At3Bi (space group R-3) | vdW-DF2 | cell volume per atom 52.1 Å³ per atom
Cr3Ni2 (space group P4/mmm) | MEAM (force field) | cell volume per atom 11.5 Å³ per atom
Ni2AgIn4 (space group R-3m) | SevenNet-0 (machine-learned potential) | cell volume per atom 20.1 Å³ per atom
thiogallate-type Al2CdSe4, -0.8% (001) biaxial strain | LDA | cell volume per atom 24.4 Å³ per atom [observed: unstrained Al2CdSe4 (I-4): volume 25.20 Å³/atom (diffraction)]
Au6Pd (space group R-3m) | EAM (force field) | cell volume per atom 16.9 Å³ per atom
AlB2-type B2W | r²SCAN | cell volume per atom 8.7 Å³ per atom [observed: volume 8.03 Å³/atom (diffraction)]
AgCuHgSnTe4 (space group I-4) | BEEF-vdW | cell volume per atom 34.1 Å³ per atom
InSe (space group I4/mmm) | PET-OMat-S (machine-learned potential) | cell volume per atom 25.7 Å³ per atom
stannite-type CdCu2SnTe4, -1.5% [100] uniaxial strain | SOGGA | cell volume per atom 29.0 Å³ per atom
HgMgPb2Te4 (space group Cmmm) | PBEsol | cell volume per atom 30.3 Å³ per atom
LaLuSi2 (space group Amm2) | r2SCAN+D3(BJ) | cell volume per atom 22.7 Å³ per atom
Ga2In3N6Na3 (space group P-6) | SevenNet-l3i5 (machine-learned potential) | cell volume per atom 15.0 Å³ per atom
AuC2HgZr4 (space group P-6m2) | PET-OMAD-S (machine-learned potential) | cell volume per atom 17.0 Å³ per atom
As4Sn3 (space group P-43m), at a pressure of 2 GPa | r²SCAN | cell volume per atom 26.9 Å³ per atom
Mo2Nb2TaW6 (space group Cm), -2% (100) biaxial strain | HSE06 | cell volume per atom 15.8 Å³ per atom
ordered GaAs0.2Sb0.8 (space group I-4), +1.5% (110) biaxial strain | MACE-MPA-0 (machine-learned potential) | cell volume per atom 29.0 Å³ per atom